According to PBEsol, NbMoTi2O8 in C222 has a volume of 12.0 A^3/atom.
According to N12, RbPbBi in P6<sub>3</sub>mc, #186 (+1% isotropic strain within the (11-20) plane) has a volume of 43.9 A^3/atom.
According to SevenNet-l3i5 (machine-learned potential), SrCuTeO6 in P-31c has a volume of 14.0 A^3/atom.
According to PBEsol, Cu<sub>3</sub>AsS<sub>2</sub>Se<sub>2</sub> in Fmm2, #42 (+2.4% isotropic strain within the (100) plane) has a volume of 19.9 A^3/atom.
According to PBEsol, Ca3Cu2O4Cl2 in I4/mmm (+1% biaxial strain in the (100) plane) has a volume of 14.2 A^3/atom.
At the PBEsol level, In<sub>4</sub>Bi in P-3m1, #164 shows a volume of 27.0 A^3/atom.
According to PET-OMat-S (machine-learned potential), V<sub>2</sub>GaS<sub>4</sub> in I4<sub>1</sub>/amd, #141 (uniaxial [110] strain of +1%) has a volume of 18.6 A^3/atom.
At the LDA level, UAu<sub>2</sub> in Cmmm, #65 (+1% isotropic strain within the (001) plane) shows a volume of 19.2 A^3/atom. As measured, unstrained UAu2 (P-3m1) has a volume of 20.30 Å³/atom (diffraction).
At the rev-vdW-DF2 level, Pb<sub>2</sub>Bi<sub>2</sub>S<sub>5</sub> in P-3m1, #164 (ordered P-3m1 structure with 29% unlike-atom pairs) shows a volume of 26.2 A^3/atom.
According to PBEsol, MgCdPbHgSe<sub>4</sub> in I-4, #82 (external pressure of 3 GPa) has a volume of 28.5 A^3/atom.
According to LDA, HBr<sub>3</sub> in P2<sub>1</sub>/m, #11 has a volume of 24.0 A^3/atom.
At the PBEsol level, FeNi<sub>5</sub> in P-62m, #189 shows a volume of 10.5 A^3/atom.